DFT results

Crystal & Space group & Functional & Result & experiment \\
\hline
Y2Pd3Au4 & C2/m & DFT-r2SCAN & σ_abs/V for a small spherical nanoparticle in water at λ = 400–700 nm 17 μm²/μm³; σ_abs/V for a small spherical nanoparticle in water at λ = 700–1350 nm 7.0 μm²/μm³ & - \\
monoclinic CaAgScS3 & P21/m, no. 11 & DFT-r2SCAN & m_e* (DOS) 0.75 m_e; N_c at 300 K 1.6e+19 cm⁻³; gap to the next-higher conduction band 0.26 eV; valence-band hole effective mass 0.62 m_e; hole density-of-states effective mass 0.87 m_e; N_v at 300 K 2e+19 cm⁻³ & - \\
NbV3Mn4 & Pmmm & DFT-r2SCAN & Nb 4d PDOS per atom integrated over occupied states 4.4; barycentre of the filled part of the Nb 4d band referenced to the Fermi energy -2.58 eV; V 3d PDOS per atom integrated over occupied states 3.9; barycentre of the filled part of the V 3d band referenced to the Fermi energy -1.91 eV; Mn 3d PDOS per atom integrated over occupied states 5.8; barycentre of the filled part of the Mn 3d band referenced to the Fermi energy -2.41 eV & - \\
hexagonal Pd2Zn3In & P6/mmm, no. 191 & DFT-r2SCAN & E_form -0.4 eV per atom & - \\
La6P3TeS2 & C2/m & r²SCAN+rVV10 & reflectance trough wavelength 400 nm; R_min at the reflectivity dip 24 % & - \\
CuGeSiP3 & Cm & DFT-r2SCAN & CIELAB lightness 71; redness (a*) 0.00; b* coordinate in CIELAB colour space -2; chroma (C*_ab) 2 & - \\
Ti2Ge3Si & C2221 & DFT-r2SCAN & EFG V_zz (Si) -3.87 ×10²¹ V/m²; η_Q(Si) 0.41 & - \\
rhombohedral CdS & R3m, no. 160 & r²SCAN+rVV10 shifted to the HSE06 gap & long-wavelength index of refraction 2.29; electronic dielectric constant 5.23; real refractive index (589 nm) 2.49; birefringence Δn at long wavelengths 0.005; Δn at 589 nm 0.000; threshold energy for direct absorption of 1 per micrometer 2.22 eV & CdS (P63mc): electronic permittivity = 5.23, size of the birefringence = 0.023 (cadmium yellow pigment); CdS (phase not stated): refractive index = 2.5 (average index, visible) \\
tetragonal BaMgBiF & P4/nmm, no. 129 & DFT-HSE06 & calculated smallest direct band-gap energy E_g,dir 1.50 eV; calculated E_g^SOC 0.89 eV; calculated smallest direct gap including spin–orbit coupling (SOC) 0.89 eV & band gap = 0.9 eV (LaOAgS-type (1111) tetragonal, powder, diffuse reflectance) \\
TiRu3P2 & Pmc21 & DFT-r2SCAN & EFG V_zz (Ti) -1.35 ×10²¹ V/m²; η_Q(Ti) 0.54; magnitude of C_Q(Ti) 8.07 MHz; highest Ti NQR frequency 1.68 MHz & - \\
trigonal Ca2RhIn6 & P-3m1, no. 164 & DFT-r2SCAN & elastic stiffness C11 84.1 GPa; elastic stiffness C12 37.4 GPa; elastic stiffness C13 51.5 GPa; elastic stiffness C33 66.4 GPa; elastic stiffness C44 16.5 GPa; elastic stiffness C14 -0.2 GPa & - \\
monoclinic BaRuV2O8 & C2/m, no. 12 & DFT-r2SCAN & elastic stiffness C44 37.4 GPa; elastic stiffness C55 25.4 GPa; elastic stiffness C66 28.3 GPa; elastic stiffness C15 -16.1 GPa; elastic stiffness C25 -11.8 GPa; elastic stiffness C35 -7.9 GPa & - \\